{"formula": "indium monoselenide (InSe)", "case": "two-dimensional structure, -1.5% biaxial strain in its plane", "xc": "PBE+D3(BJ)+SOC", "E_vac − E_CBM [eV]": 4.38}
{"formula": "copper tungsten sulfide (Cu2WS4)", "case": "two-dimensional structure, +4% uniaxial strain in its plane, at right angles to a shortest lattice vector, other dimensions held", "xc": "DFT (PBEsol)", "calculated lowest direct bandgap [eV]": 1.837}
{"formula": "orthorhombic MoGeSi", "sg": "Cmcm", "case": "+2% biaxial strain in the (010) plane", "xc": "DFT (PBEsol)", "remark": "doubtful", "near-Fermi-level density of states (DOS, window half-width ≈ 0.2 eV) [states/eV per atom]": 0.130}
{"formula": "tetragonal PbCaNb2O6", "sg": "P4/mmm", "xc": "SevenNet-l3i5 (machine-learned potential)", "atomic volume [Å³ per atom]": 13.6}
{"formula": "Ga3AsP2O12", "sg": "C2", "case": "+0.8% biaxial strain in the (001) plane", "xc": "DFT (r2SCAN)", "calculated lowest direct bandgap [eV]": 4.602}
{"formula": "orthorhombic Cu3CS", "sg": "Pmmm", "xc": "PET-OMAD-S (machine-learned potential)", "formation energy [eV per atom]": 0.53}
{"formula": "ZrMoS4", "case": "sheet", "xc": "DFT (PBE)", "work function φ [eV]": 6.13}
{"formula": "GeBiSbS4", "case": "two-dimensional structure, +4% uniaxial strain in its plane, at right angles to a shortest lattice vector", "xc": "rev-vdW-DF2", "remark": "doubtful", "work function φ [eV]": 6.32}
{"formula": "GdYBr6", "case": "two-dimensional structure, -0.5% biaxial strain in its plane", "xc": "MACE-MPA-0+D3(BJ) (machine-learned potential)", "strain energy per atom [meV per atom]": 0.153, "avg. in-plane σ2D (tension > 0) [N/m]": -0.086}
{"formula": "MgCdW2O8", "sg": "P2", "xc": "DFT (r2SCAN)", "remark": "doubtful", "mh* (harmonic average over directions) [m_e]": 2.340}
{"formula": "trigonal ordered W0.5Mo0.5N", "sg": "P3m1", "xc": "DFT (PBE)", "near-Fermi-level density of states (DOS, window half-width ≈ 0.4 eV) [states/eV per atom]": 0.400}
{"formula": "In4AlSb5", "sg": "R3m", "xc": "PET-MAD-S 1.6 (machine-learned potential)", "remark": "without LO-TO splitting", "highest phonon wavenumber at q = 0 (without LO–TO splitting) [1/cm]": 308}
{"formula": "2H-SiC", "sg": "P63mc", "case": "started as wurtzite", "xc": "EDIP (force field)", "atomic volume [Å³ per atom]": 10.4, "observed": "volume 10.34 Å³/atom (diffraction)"}
{"formula": "GeSnO3", "sg": "Pm-3m", "xc": "PET-MAD-S 1.6 (machine-learned potential)", "bulk modulus B0 [GPa]": 180}
{"formula": "tetragonal strontium lanthanum gallate (SrLaGaO4)", "sg": "I4mm", "case": "+1.5% biaxial strain in the (110) plane, other dimensions held", "xc": "DFT (PBEsol)", "average nearest-neighbour interatomic distance [Å]": 2.129, "minimum first-shell coordination distance d_min of La [Å]": 2.407, "maximum first-shell La–neighbour separation r_max [Å]": 2.774}
{"formula": "trigonal ZrSn3Se8", "sg": "P-3m1", "xc": "DFT (LDA)", "calculated lowest direct bandgap [eV]": 0.648}
{"formula": "hafnium ditelluride (HfTe2)", "case": "two-dimensional structure, +1% biaxial strain in its plane", "xc": "PET-OMat-S (machine-learned potential)", "remark": "without LO-TO splitting", "highest phonon wavenumber at q = 0 (without LO–TO splitting) [1/cm]": 166}
{"formula": "cubic LAO", "case": "+0.8% uniaxial strain along [111]", "xc": "PW91", "strain energy per atom [meV per atom]": 0.752, "uniaxial stress (tension positive) [GPa]": 2.835}
{"formula": "rhombohedral ZrSi5N8", "sg": "R-3m", "xc": "DFT (PBE)", "density [g/cm^3]": 4.314, "average nearest-neighbour interatomic distance [Å]": 1.858, "lattice constant a [Å]": 5.689, "c lattice constant [Å]": 14.16, "mean distance d_avg of the 6 nearest atoms from the Zr site [Å]": 2.101}
{"formula": "monoclinic Cd4SeSTe2", "sg": "Pm", "case": "-2.4% biaxial strain in the (001) plane", "xc": "DFT (PBEsol)", "atomic volume [Å³ per atom]": 29.6}
{"formula": "monoclinic Ti4Ta3VC8", "sg": "C2/m", "case": "+2.4% uniaxial strain along [001]", "xc": "rVV10", "remark": "doubtful: the average over energy may be far from the value at the Fermi level itself, and can even change the other way", "near-Fermi-level density of states (DOS, window half-width ≈ 0.4 eV) [states/eV per atom]": 0.358}
{"formula": "hcp La", "sg": "P63/mmc", "xc": "DFT (PBEsol)", "atomic volume [Å³ per atom]": 34.5, "observed": "La (Fm-3m): volume 37.03 Å³/atom (diffraction)"}
{"formula": "rocksalt zinc oxide", "case": "+1% uniaxial strain along [110]", "xc": "PBE0@PBE", "calculated lowest direct bandgap [eV]": 4.373, "observed": "unstrained ZnO (P63mc): band gap 3.37 eV (300 K)"}
{"formula": "monoclinic sodium hydroxide", "case": "+2.25% biaxial strain in the (010) plane", "xc": "DFT (PBEsol)", "remark": "doubtful", "mh* (harmonic average over directions) [m_e]": 1.297}